rev-vdW-DF2 run on In3GaSe4 [P3m1], ε_biax = -0.5% in the (0001) plane finished: a = 3.964 Å, lattice parameter c = 16.79 Å, theoretical density = 5.307 g cm⁻³, avg. NN distance rNN = 2.623 Å, shortest In–X distance (X in the first shell) = 2.636 Å, d_max from In to its first coordination shell = 2.799 Å
DFT (PBE) run on TaSbO5 [Cmmm] finished: me* = 0.26 mₑ
EAM (force field) run on A15 Zr3Au, ε_biax = -1% in the (110) plane finished: strain-induced change in total energy = 1.111 meV/atom, average in-plane stress (tensile positive) = -0.774 GPa
DFT (PBE) run on CuInTe2 [C2/m] finished: mean atomic volume = 25.4 Å3/atom [lab value: CuInTe2 (I-42d): volume = 29.33 Å³/atom (diffraction)]
SevenNet-0 (machine-learned potential) run on TiNbO4 [P2_1/c] (remark: without LO-TO splitting) finished: highest Γ-point phonon frequency = 507 cm^-1
AM05 run on WSe2, ultrathin sheet finished: E_vac − E_VBM = 5.16 eV
SevenNet-0 (machine-learned potential) run on BiFeO3 [R3m] finished: mean atomic volume = 13.5 Å3/atom [lab value: BiFeO3 (R3c): volume = 12.40 Å³/atom (10 K, diffraction)]
HSE06@PBE run on Ca3ZnO4 [Imm2] finished: calculated band-gap energy = 3.75 eV
DFT (r2SCAN) run on tetragonal SrTiO3 [I4/mcm] finished: mean atomic volume = 12.0 Å3/atom [lab value: volume = 11.84 Å³/atom (diffraction)]
DFT (PBEsol) run on SiP2O7 [P6_3/m], P63 starting geometry finished: formation energy per atom = -2.44 eV atom⁻¹
DFT (LDA) run on ZnTiO3 [Imma] finished: mean atomic volume = 9.8 Å3/atom
PBE+D3(BJ) run on WMoSe2Te2 [P-6m2], +2.4% (0001) biaxial strain, out-of-plane dimension fixed finished: avg. NN distance rNN = 2.640 Å, shortest Se–X distance (X in the first shell) = 2.573 Å, d_max from Se to its first coordination shell = 2.573 Å